Simulation summary

Calculations on an In3Ga2As5(11-20) slab (space group Cm) (8.4-Å-thick slab) with PBEsol yield a VBM depth below vacuum of 4.95 eV.

Calculations on the (100) surface of anhydrite (CaSO4) (space group Cmcm) (3.5 Å film) with HSE06@PBE yield a VBM depth below vacuum of 8.43 eV.

Experiment gives the (110) surface of TiO2 (P42/mnm) an ionisation energy of 7.67 eV (single crystal, (110) face, UPS work function plus XPS valence-band edge). With HSE06, we obtain for the (110) surface of rutile TiO2 (space group P42/mnm) (6.4 Å film) a VBM depth below vacuum of 8.61 eV.

Calculations on a Ca2NH(10-10) slab (space group P-3m1) (6.0-Å-thick slab) with PBEsol yield a VBM depth below vacuum of 3.56 eV.

With PBEsol, we obtain for a HgZnS2(10-10) slab (space group P63mc) (6.8-Å-thick slab) a VBM depth below vacuum of 5.54 eV.

With LDA, we obtain for a La4N2S3(100) slab (space group Pnnm) (13.6-Å-thick slab) (remark: doubtful: the cells may differ in a second way, such as a distortion that only some of them made, so their differences needn't come from the stated change) a VBM depth below vacuum of 3.26 eV.

Calculations on a 2D sheet of WSeTe (space group Pnnm) (2L) with LDA yield a VBM depth below vacuum of 4.99 eV.

Calculations on an In2GaAl2P5(11-20) slab (space group R3m) (6.0-Å-thick slab) with r2SCAN yield a VBM depth below vacuum of 5.67 eV.

In the lab, AlN (P63mc) shows an ionisation energy of 9.5 eV (air-exposed epitaxial film, unchanged after sputter and anneal, synchrotron ARUPS). Calculations on a layered hexagonal AlN(11-20) slab (space group P63/mmc) (6.6-Å-thick slab) with PBE yield a VBM depth below vacuum of 4.89 eV.

With rev-vdW-DF2, we obtain for a 2D sheet of HfSn2S5Se (space group Cm) (2L) (remark: doubtful) a VBM depth below vacuum of 6.50 eV.

Calculations on the (110) surface of CaGeN2 (space group I-42d) (7.7 Å film) with r2SCAN+D3(BJ) yield a VBM depth below vacuum of 4.72 eV.

When InAs (F-43m) is measured, the ionisation energy is 5.3 eV (photoemission threshold). Calculations on the (10-10) surface of wurtzite InAs (space group P63mc) (15.1 Å film) with TPSS yield a VBM depth below vacuum of 4.87 eV.

Calculations on an orthorhombic ZnSiN2(100) slab (space group Pna21) (10.5-Å-thick slab) with HSE06@PBE yield a VBM depth below vacuum of 6.54 eV.

Calculations on a 2D sheet of WMoS4 (space group Cm) (2L) with MS2 (remark: doubtful) yield a VBM depth below vacuum of 5.53 eV.

Calculations on a 2D sheet of monoclinic GeP (2L) with r2SCAN+D3(BJ) yield a VBM depth below vacuum of 5.35 eV.

Calculations on the (010) surface of InGaAlP3 (space group Cm) (4.0 Å film) with PBE yield a VBM depth below vacuum of 5.68 eV.